Computed values

## cubic Ir₇Ti (space group Fm3̄m), -1% biaxial strain in the (001) plane
r²SCAN results
remark: without LO-TO splitting
highest zone-center phonon: 221 cm⁻¹

## tetragonal Sn₃CuBa (space group I4mm), +1% biaxial strain in the (100) plane
WC results
density of states within about 0.2 eV of the Fermi level: 0.280 states/eV per atom

## alpha-Bi₂Te₃, -3.6% uniaxial strain along [1-100]
vdW-DF-C09 results
remark: without LO-TO splitting
highest zone-center phonon: 149 cm⁻¹
measured: unstrained Bi2Te3 (R-3m): highest zone-centre phonon = 132.1 cm⁻¹ (Raman)

## trigonal LaCa₂S₃ (space group P3̄m1)
DFT-LDA results
formation energy: -2.33 eV per atom

## monoclinic HgZn₂CdSeTe₃ (space group Cm)
HSE results
shortest distance from Te to its first shell of neighbours: 2.665 Å
longest distance from Te to its first shell of neighbours: 2.821 Å

## Ag2Al2TeSe3 (space group Pm)
PET-MAD-S 1.6 (machine-learned potential) results
volume: 26.5 Å³ per atom

## rhombohedral Ga₃InN₄ (space group R3m), +0.75% shear strain between [1-100] and [11-20]
HSE results
mean distance to the nearest neighbour: 1.959 Å
shortest distance from In to its first shell of neighbours: 2.077 Å
longest distance from In to its first shell of neighbours: 2.162 Å

## Mg6PtIn2 (space group P-62m)
GGA-PBEsol results
bulk modulus: 49 GPa

## half-Heusler RhHfAs
PET-OMat-S (machine-learned potential) results
formation energy: -0.95 eV per atom

## orthorhombic H₅NCl₂ (space group Imm2)
PBEsol+D3(BJ) results
formation energy: -0.85 eV per atom

## monoclinic TiZrSe₃S₃ (space group Pm)
SCAN+rVV10 results
computed band gap: 0.73 eV

## orthorhombic ScYGe₂ (space group Amm2)
r²SCAN results
remark: without LO-TO splitting
highest zone-center phonon: 232 cm⁻¹